First-principles data

According to DFT-r2SCAN, Ti2SiO6 [P222] has a magnetic moment per atom of 0.00 Bohr magnetons per atom.
At the DFT-r2SCAN level, YFe [I41/amd] shows a magnetic moment per atom of 0.00 Bohr magnetons per atom.
At the r2SCAN+rVV10 level, B6Sb [R-3m] shows a magnetic moment per atom of 0.00 Bohr magnetons per atom.
At the DFT-r2SCAN level, Zr3Ir4Zn [Im-3m] (remark: the magnetic order is undecided) shows a magnetic moment per atom of 0.09 Bohr magnetons per atom.
At the DFT-r2SCAN level, CoPd2TlH [Pmmm] shows a magnetic moment per atom of 0.00 Bohr magnetons per atom.
According to DFT-HSE06, Mn2VO5 [C2/c] has a magnetic moment per atom of 0.12 Bohr magnetons per atom.
According to DFT-r2SCAN, Nb7O17 [C2/c] (remark: the magnetic order is undecided) has a magnetic moment per atom of 0.04 Bohr magnetons per atom.
According to DFT-r2SCAN, NiGa2ZrN4 [Pmn21] has a magnetic moment per atom of 0.00 Bohr magnetons per atom.
At the r2SCAN+U level, LiCuMnSnO4 [I-4] (remark: the magnetic order is undecided) shows a magnetic moment per atom of 0.62 Bohr magnetons per atom.
According to DFT-r2SCAN, Hg3Ti6N5 [P63/mmc] has a magnetic moment per atom of 0.00 Bohr magnetons per atom.
According to DFT-HSE06, Zn7Be5Si6O24 [P1] has a magnetic moment per atom of 0.00 Bohr magnetons per atom.
According to r2SCAN+rVV10, CaTm4OsTe4 [I4/m] (remark: 4f moments left out) has a magnetic moment per atom of 0.00 Bohr magnetons per atom.
According to DFT-r2SCAN, Na4WSe4S [P212121] has a magnetic moment per atom of 0.00 Bohr magnetons per atom.
According to r2SCAN+rVV10, NiZrSe5 [I4/mmm] has a magnetic moment per atom of 0.00 Bohr magnetons per atom.
At the DFT-r2SCAN level, LaScHfO5 [I4/mmm] shows a magnetic moment per atom of 0.00 Bohr magnetons per atom.
At the r2SCAN+rVV10 level, SrAg2F4 [I4/mmm] shows a magnetic moment per atom of 0.00 Bohr magnetons per atom.
At the DFT-r2SCAN level, Sr3La3AgCo7O21 [R3] shows a magnetic moment per atom of 0.49 Bohr magnetons per atom.
At the r2SCAN+rVV10 level, ZrSn2Se6 [P21/m] shows a magnetic moment per atom of 0.00 Bohr magnetons per atom.
According to r2SCANh, KSr2Ni2O6 [P-1] (remark: the magnetic order is undecided) has a magnetic moment per atom of 0.09 Bohr magnetons per atom.
According to DFT-HSE06, sodium ferrite [Fdd2] has a magnetic moment per atom of 0.00 Bohr magnetons per atom. In experiments on NaFeO2 (R-3m), the saturation moment per atom is 1.25 μB (in a saturating field, pulsed-field magnetization to 25 T).
According to r2SCAN+U, Zn2GaMoO5 [R3m] has a magnetic moment per atom of 0.00 Bohr magnetons per atom.
According to DFT-HSE06, Cu2RuO5 [P1] has a magnetic moment per atom of 0.12 Bohr magnetons per atom.
According to r2SCAN+rVV10, Ir2WTe6 [Cm] (remark: the magnetic order is undecided) has a magnetic moment per atom of 0.00 Bohr magnetons per atom.
At the r2SCAN+rVV10 level, Y5Mo2O12 [C2/m] (remark: the magnetic order is undecided) shows a magnetic moment per atom of 0.05 Bohr magnetons per atom.
According to DFT-r2SCAN, Sc3WN5 [P1] has a magnetic moment per atom of 0.00 Bohr magnetons per atom.
According to DFT-r2SCAN, Cr5S8 [C2/m] (remark: the magnetic order is undecided) has a magnetic moment per atom of 0.62 Bohr magnetons per atom.
At the DFT-r2SCAN level, Y4O5 [P-43m] shows a magnetic moment per atom of 0.21 Bohr magnetons per atom.
At the DFT-r2SCAN level, CrTa17N9 [P1] shows a magnetic moment per atom of 0.00 Bohr magnetons per atom.
According to DFT-r2SCAN, SnGe2 [P-3] has a magnetic moment per atom of 0.00 Bohr magnetons per atom.
At the r2SCAN+U level, VOF [P1] shows a magnetic moment per atom of 0.00 Bohr magnetons per atom.
According to DFT-r2SCAN, CaAs2Se4 [P41212] has a magnetic moment per atom of 0.00 Bohr magnetons per atom.
According to DFT-r2SCAN, CaMn3O4 [P21212] has a magnetic moment per atom of 0.00 Bohr magnetons per atom.